Calculations on LaYInAl (Imm2, No. 44) with GGA-PBEsol yield a density of states N(E) averaged over approximately E<sub>F</sub> ± 0.4 eV of 0.548 states/eV per atom. With r²SCAN, we obtain for Hf<sub>2</sub>TiTe<sub>3</sub>H<sub>6</sub> (Cm, No. 8) a lowest Γ-point phonon frequency excluding acoustic modes (imaginary reported as negative) of -88.06 1/cm. With GGA-PBEsol, we obtain for RaS<sub>2</sub> (C2/c, No. 15) (biaxial ε<sub>∥</sub> = +0.8%, (001) plane) a strain energy of 0.528 meV per atom and a ⟨σ<sub>∥</sub>⟩ (tension positive) of 0.351 GPa. Calculations on Ga<sub>2</sub>AlAs<sub>3</sub> (P3m1, No. 156) with r²SCAN (remark: without LO-TO splitting) yield a highest optical phonon frequency at Γ of 370 1/cm. With r²SCAN+rVV10, we obtain for Nb<sub>2</sub>Ni<sub>4</sub>Al<sub>3</sub>Ge<sub>3</sub> (I4/mmm, No. 139) a ΔH<sub>f</sub> of -0.33 eV/atom. With PET-OMAD-S (machine-learned potential), we obtain for PbSiAs<sub>2</sub> (I-42d, No. 122) an average volume per atom of 24.6 Å³ per atom. With sX-LDA, we obtain for wurtzite InAs (P63mc) (-1.5% biaxial strain in the (0001) plane) a calculated band-gap energy of 0.16 eV. In the lab, InAs (wurtzite, P63mc) shows a band gap of 0.44 eV (nanostructure, 300 K, polarized photocurrent spectroscopy). With PET-MAD-S 1.6 (machine-learned potential), we obtain for Ag<sub>4</sub>Al<sub>3</sub> (Immm, No. 71) (+2% biaxial (001) strain at constant perpendicular cell length) a lowest Γ-point phonon frequency excluding acoustic modes (imaginary reported as negative) of 33.75 1/cm. Calculations on hexagonal tantalum diboride with MS2 yield a calculated band-gap energy of 0.00 eV. In the lab, TaB2 (P6/mmm) shows a band gap of 0 eV (metallic, no gap). With GGA-PBEsol, we obtain for AgAlO2 (P63/mmc) a calculated band-gap energy of 1.53 eV. Experimentally, AgAlO2 (β, cristobalite type) has a band gap of 2.95 eV. With GGA-PBEsol, we obtain for P4O2S2TeSe (Cm) a hole effective mass (harmonic mean over directions) of 0.381 m_0. Calculations on Ca2ZnPtN (P4/mmm) with GGA-PBEsol yield a lowest Γ-point phonon frequency excluding acoustic modes (imaginary reported as negative) of 22.54 1/cm. With HSE06+D3(BJ), we obtain for CrIrTe (Cmcm, No. 63) a calculated band-gap energy of 0.00 eV. With r²SCAN, we obtain for Li<sub>6</sub>Au<sub>2</sub>IBr<sub>3</sub> (C2, No. 5) an effective mass of electrons of 0.52 m_0. With LDA, we obtain for Sn<sub>7</sub>Ge<sub>6</sub>PbSi<sub>2</sub> (Pm, No. 6) an average volume per atom of 27.0 Å³ per atom. With r²SCAN, we obtain for Zr<sub>5</sub>TaAl<sub>3</sub>C<sub>3</sub> (Cm, No. 8) an average volume per atom of 16.7 Å³ per atom. Calculations on hexagonal iron monogermanide (+3% biaxial (10-10) strain at constant perpendicular cell length) with r²SCAN yield a lowest Γ-point phonon frequency excluding acoustic modes (imaginary reported as negative) of 110.4 1/cm. Calculations on Rb<sub>3</sub>La<sub>3</sub>S<sub>3</sub>Te<sub>2</sub>Se (Cm, No. 8) with BEEF-vdW yield an average volume per atom of 35.6 Å³ per atom. Calculations on MgSnSe<sub>2</sub> (P-3m1, No. 164) with N12-SX yield an average volume per atom of 24.0 Å³ per atom. With r²SCAN, we obtain for Mn<sub>2</sub>Co<sub>3</sub>Al (Cmmm, No. 65) (biaxial ε<sub>∥</sub> = +0.75%, (100) plane) (remark: without LO-TO splitting) a highest optical phonon frequency at Γ of 375 1/cm. With HSE, we obtain for stannite copper cadmium tin sulphide (ε_[001] = -1.2%, uniaxial) a calculated band-gap energy of 1.16 eV. As measured, unstrained Cu2CdSnS4 (tetragonal, I-42m) has a band gap of 1.39 eV. Calculations on MoCu<sub>2</sub>Ni (P4/mmm, No. 123) (lattice fixed to that of MoRu<sub>2</sub>Ni) with PBEsol+DMFT yield a calculated band-gap energy of 0.00 eV. With GGA-PBEsol, we obtain for K2NiF4-type Ba<sub>2</sub>ZrO<sub>4</sub> (pressure: 9 GPa) an ε<sub>s</sub> of 32.3. With TASK, we obtain for Mn<sub>2</sub>GeTe<sub>4</sub> (I-42m, No. 121) a calculated band-gap energy of 0.71 eV. Calculations on AlBN<sub>2</sub> (P3m1, No. 156) (pressure: 5 GPa) with GGA-PBEsol (remark: without LO-TO splitting) yield a highest optical phonon frequency at Γ of 1036 1/cm. With SCAN, we obtain for Al2GeTe (I-42d) a hole effective mass (harmonic mean over directions) of 0.218 m_0. With SOGGA11, we obtain for LiSrAs (P6<sub>3</sub>/mmc, No. 194) a hole effective mass (harmonic mean over directions) of 0.313 m_0, a shear modulus (VRH average) of 34.76 GPa, a Young's modulus (Voigt–Reuss–Hill average) of 81.94 GPa, an elastic stiffness constant C<sub>11</sub> of 100.5 GPa and an elastic stiffness constant C<sub>12</sub> of 19.91 GPa. With DD-r²SCANH, we obtain for chalcopyrite silver gallium disulfide (I-42d, No. 122) (ε_[110] = +1.2%, uniaxial) a calculated minimum direct energy gap of 2.615 eV. In the lab, unstrained AgGaS2 (I-42d) shows a band gap of 2.73 eV (direct). Calculations on Mg<sub>6</sub>Zr<sub>2</sub>NbPb<sub>3</sub> (C2/m, No. 12) with GGA-PBEsol yield an average volume per atom of 21.0 Å³ per atom. Calculations on MgAgAlTe<sub>3</sub> (Cm, No. 8) with vdW-DF yield a ΔH<sub>f</sub> of -0.57 eV/atom. With r²SCAN, we obtain for Mg<sub>3</sub>BeSe<sub>2</sub>Te<sub>2</sub> (R3m, No. 160) (remark: without LO-TO splitting) a highest optical phonon frequency at Γ of 462 1/cm. Calculations on Ru<sub>3</sub>CuAl<sub>2</sub> (P3m1, No. 156) (lattice fixed to that of Ag<sub>3</sub>CuAl<sub>2</sub>) with GGA-PBEsol yield a density of states N(E) averaged over approximately E<sub>F</sub> ± 0.2 eV of 0.964 states/eV per atom, a Drude plasma energy ħω_p averaged over directions of 3.738 eV, a basal-plane Drude plasma energy ħω_p of 4.240 eV, an intraband plasma frequency ω<sub>p</sub> (E ∥ c) of 2.444 eV, a direction-averaged ρλ of 11.32 10⁻¹⁶ Ω m² and an ab-plane ρ × λ of 8.513 10⁻¹⁶ Ω m².